{"formula": "monoclinic NaOH", "sg": "P21/m", "xc": "PBEsol", "shortest distance from Na to another atom [Å]": 2.314}
{"formula": "CaZn₂Cu₃", "sg": "Cmmm, #65", "case": "ε_[100] = -1.5%, uniaxial", "xc": "revPBE", "remark": "doubtful: the k-mesh, or the interpolation on it, may be too coarse", "density of states within about 0.2 eV of the Fermi level [states/eV per atom]": 0.465}
{"formula": "GeTaCSn", "sg": "P3m1, #156", "xc": "PBE", "density of states within about 0.2 eV of the Fermi level [states/eV per atom]": 0.642}
{"formula": "SnSiO₄", "sg": "Pmn2₁, #31", "case": "+1.5% biaxial strain parallel to (100)", "xc": "PET-MAD-S 1.6 (machine-learned potential)", "energy relative to the unstrained cell [meV/atom]": 5.871, "mean in-plane stress, positive in tension [GPa]": 6.118}
{"formula": "Pd3Co2NiSi3", "sg": "Pm", "xc": "vdW-DF-C09", "net moment [μB/atom]": 0.07}
{"formula": "ZnGeN₂", "sg": "R3m, #160", "xc": "PBEsol", "volume [Å³/atom]": 11.7, "experiment": "ZnGeN2 (Pna21): volume = 11.40 Å³/atom (diffraction)"}
{"formula": "Fe2Pt2PdNi3", "sg": "Pmm2", "case": "-1.5% uniaxial strain along [001]", "xc": "PET-OMat-S (machine-learned potential)", "energy relative to the unstrained cell [meV/atom]": 1.354, "uniaxial stress, positive in tension [GPa]": -2.143}
{"formula": "CoFe", "sg": "Cmmm, #65", "xc": "WC", "net moment [μB/atom]": 2.13, "experiment": "CoFe (CsCl type (B2), Pm-3m): saturation moment per atom = 2.35 μB (atomically ordered)"}